Computed values

CrRu₃ [P6₃/mmc, no. 194] by r²SCAN → atomic volume 13.4 Å^3/atom
ordered Hf₀.₅Ti₀.₅IrSb [Pm, no. 6] by r²SCAN → atomic volume 20.1 Å^3/atom
KCuCrSe3 [P21/m] by r²SCAN → atomic volume 23.2 Å^3/atom
DyPt₂Ge₂ [I4/mmm, no. 139] by r²SCAN → atomic volume 18.4 Å^3/atom
face-centered cubic elemental thallium by r²SCAN → atomic volume 29.8 Å^3/atom [experimental value: Tl (P63/mmc): volume 28.04 Å³/atom (5 K, diffraction)]
BaCa₂LaAu₄ [R3̄m, no. 166] by r²SCAN → atomic volume 27.2 Å^3/atom
C₁₆H₁₈Se₂ [P1̄, no. 2] by r²SCAN+rVV10 → atomic volume 9.7 Å^3/atom
Sc₂HfGa₉ [P4/mmm, no. 123] by r²SCAN → atomic volume 16.9 Å^3/atom